First-principles data

NiFe (C2/m), -0.8% uniaxial strain along [001]; DFT-PBE; mean atomic volume: 11.3 Å3/atom [expt.: unstrained NiFe (P4/mmm): volume = 11.49 Å³/atom (diffraction)]